According to r²SCAN, from the optical spectrum, YMo₂Si₂C (P4/mmm, no. 123) has a plasma energy of the free electrons of 3.98 eV.
At the r²SCAN+rVV10, from the optical spectrum level, BaZnH (P4/nmm, no. 129) shows a plasma energy of the free electrons of 3.25 eV.
According to r²SCAN, from the optical spectrum, 1T-NbSe2 (P-3m1) has a plasma energy of the free electrons of 4.00 eV. As measured, NbSe2 (P63/mmc) has a plasma energy of 2.71 eV (in the basal plane, conductivity sum rule to 8).
At the PBE, from the optical spectrum level, YBiTe (P4/nmm, no. 129) (wavelength: 633, thickness: 10) shows a plasma energy of the free electrons of 4.46 eV.
At the r²SCAN+rVV10, from the optical spectrum level, BiF₄ (I4/mmm, no. 139) shows a plasma energy of the free electrons of 2.96 eV.
At the r²SCAN, from the optical spectrum level, RbPd4Si4 (I4/m) shows a plasma energy of the free electrons of 3.35 eV.
According to r²SCAN, from the optical spectrum, TiWC₂ (R3̄m, no. 166) has a plasma energy of the free electrons of 5.64 eV.
According to r²SCAN, from the optical spectrum, ordered Na₀.₅Li₂.₅Sn (R3m, no. 160) has a plasma energy of the free electrons of 4.43 eV.
According to r²SCAN, from the optical spectrum, ordered Ga₀.₅Al₀.₅ (P4/mmm, no. 123) has a plasma energy of the free electrons of 13.28 eV.
According to r²SCAN+rVV10, from the optical spectrum, Zr₂Rh (I4/mmm, no. 139) has a plasma energy of the free electrons of 4.12 eV.
According to r²SCAN, from the optical spectrum, Pd₃Pb (Pm3̄m, no. 221) has a plasma energy of the free electrons of 1.81 eV.
At the r²SCAN, from the optical spectrum level, Heusler ScPt₂In shows a plasma energy of the free electrons of 6.45 eV.
According to PBEsol, from the optical spectrum, Sr₂Pd₂GeP (P6̄m2, no. 187) (wavelength: 633, thickness: 10) has a plasma energy of the free electrons of 5.03 eV.
At the r²SCAN, from the optical spectrum level, Pd₃SnPo (P6̄m2, no. 187) shows a plasma energy of the free electrons of 5.33 eV.
At the r²SCAN, from the optical spectrum level, MgAuGa (P6̄2m, no. 189) shows a plasma energy of the free electrons of 5.90 eV.
At the r²SCAN+rVV10, from the optical spectrum level, ThC₂ (P3₁21, no. 152) (wavelength: 633, thickness: 10) shows a plasma energy of the free electrons of 5.14 eV.
According to r²SCAN, from the optical spectrum, NaMoO₃ (Pnma, no. 62) has a plasma energy of the free electrons of 5.13 eV.
At the r²SCAN, from the optical spectrum level, ZrRhSi (Pnma, no. 62) shows a plasma energy of the free electrons of 3.01 eV.
At the r²SCAN+rVV10, from the optical spectrum level, NaTlI (Cmcm, no. 63) shows a plasma energy of the free electrons of 4.32 eV.
According to r²SCAN, from the optical spectrum, MgCdPb (P4mm, no. 99) has a plasma energy of the free electrons of 6.56 eV.
According to r²SCAN, from the optical spectrum, LuPt₂Ga₂ (I4/mmm, no. 139) has a plasma energy of the free electrons of 6.35 eV.
At the r²SCAN, from the optical spectrum level, PtAu₂Al₆ (Immm, no. 71) shows a plasma energy of the free electrons of 7.60 eV.
According to r²SCAN, from the optical spectrum, Nb4C3 (R-3m) has a plasma energy of the free electrons of 3.56 eV.
At the r²SCAN, from the optical spectrum level, Li₂MgGa (F4̄3m, no. 216) shows a plasma energy of the free electrons of 6.42 eV.